Computed values

hybrid DFT (HSE06) run on ZrCoNiSi2 (I-4m2) finished: aggregate shear-wave velocity VS = 4.013 km/s, Debye characteristic temperature from elastic data = 554.7 K
DFT-PBEsol run on In2AlGa3P4Sb2 (Cm) finished: Vickers hardness predicted by an empirical model = 4.960 GPa, polycrystalline longitudinal sound velocity = 4.758 km/s, aggregate shear-wave velocity VS = 2.650 km/s, Debye characteristic temperature from elastic data = 301.9 K
DFT-PBEsol run on La3InS6 (R3) finished: cell volume per atom = 26.7 A^3/atom; vs experimental value: La3InS6 (P21212): volume 24.05 Å³/atom (diffraction)
hybrid DFT (HSE06) run on VGe2 (Fddd) finished: minimum optical phonon frequency ω_min at the Γ point (imaginary modes negative) = 107.2 cm-1
DFT (r2SCAN) run on ordered PbGeS0.5Te1.5 (R3m) finished: computed band gap Eg = 0.90 eV
MACE-MPA-0 (machine-learned potential) run on AgPdO2 (Pmmm) finished: E_f = -0.44 eV/atom
DFT (r2SCAN) run on BeZn3TeS3 (R3m) finished: conduction-band effective mass = 0.27 m₀
hybrid DFT (HSE06) run on VSi2I6 (C2/m) finished: computed band gap Eg = 2.13 eV